Relaxed structures from a DFT study of interstitial Li in Si2ON2 (Cmc21)

They can include metastable forms and reference structures, such as a clean host or a free molecule. Learned potentials proposed many of the starting structures, and made any amorphous part.

A periodic cell (LiN32O16Si32, charge -2, atomic moments summing to 0.3 μB), relaxed in r2SCAN with forces of up to 0.23 eV/Å left:
81
Lattice="8.8846 -5.5009 0 -8.8846 -5.5009 0 0 -5.5009 -9.712" pbc="T T T"
Si -2.887 -12.927 -9.688
Si 2.884 -12.925 -9.688
Si -1.591 -10.148 -9.681
Si 1.587 -10.146 -9.681
O -4.463 -12.599 -9.467
O 4.459 -12.6 -9.463
O -0.002 -9.846 -9.462
O -0.002 -15.255 -9.354
N -2.481 -14.417 -8.933
N 2.477 -14.414 -8.931
N -1.979 -11.654 -8.942
N 1.976 -11.652 -8.942
N -6.916 -11.641 -8.89
N 6.912 -11.644 -8.889
N -2.493 -8.898 -8.935
N 2.488 -8.895 -8.935
Si -1.588 -11.788 -7.262
Si 1.585 -11.786 -7.262
Si -6.044 -9.046 -7.266
Si -2.886 -9.048 -7.264
Si 2.882 -9.046 -7.264
Si 6.04 -9.048 -7.267
Si -1.58 -6.307 -7.246
Si 1.575 -6.305 -7.247
O -0.002 -12.079 -7.074
O -4.464 -9.367 -7.028
O 4.459 -9.365 -7.029
O -0.002 -6.638 -6.994
N -2.471 -13.048 -6.504
N 2.469 -13.045 -6.503
N -6.96 -10.289 -6.488
N -1.98 -10.291 -6.509
N 1.976 -10.289 -6.51
N 6.955 -10.291 -6.488
N -2.515 -7.545 -6.491
N 2.511 -7.542 -6.492
Si -1.558 -10.15 -4.817
Si 1.555 -10.147 -4.818
O -0.002 -9.666 -4.753
Si -6.094 -7.358 -4.805
Si -2.922 -7.424 -4.821
Si 2.919 -7.423 -4.822
Si 6.091 -7.36 -4.805
Si -1.601 -4.67 -4.818
Si 1.597 -4.669 -4.817
O -4.491 -7.09 -4.597
O 4.489 -7.088 -4.6
O -0.002 -4.478 -4.484
N -1.875 -11.642 -4.082
N 1.871 -11.639 -4.083
N -6.415 -8.903 -4.077
N -2.526 -8.918 -4.069
N 2.523 -8.916 -4.069
N 6.41 -8.905 -4.077
N -2.01 -6.17 -4.069
N 2.008 -6.168 -4.069
O -0.004 -2.187 -2.84
Si -2.879 -9.109 -2.387
Si 2.875 -9.108 -2.387
Si 7.792 -6.35 -2.389
Si -7.798 -6.348 -2.393
Si -1.602 -6.334 -2.412
Si 1.6 -6.332 -2.413
Li -0.002 -3.904 -2.411
Si -2.839 -3.473 -2.395
Si 2.833 -3.47 -2.395
O 4.481 -9.343 -2.151
O -0.001 -6.615 -2.221
O -4.486 -9.333 -2.145
N -1.874 -4.767 -1.68
N 1.87 -4.765 -1.68
N -1.972 -10.315 -1.641
N 1.963 -10.31 -1.641
N -2.511 -7.552 -1.647
N -6.499 -7.507 -1.646
N 2.511 -7.549 -1.648
N 6.489 -7.511 -1.646
Si -7.349 -4.678 -0.016
Si 7.346 -4.684 -0.017
Si -2.832 -1.87 -0.016
Si 2.827 -1.867 -0.017
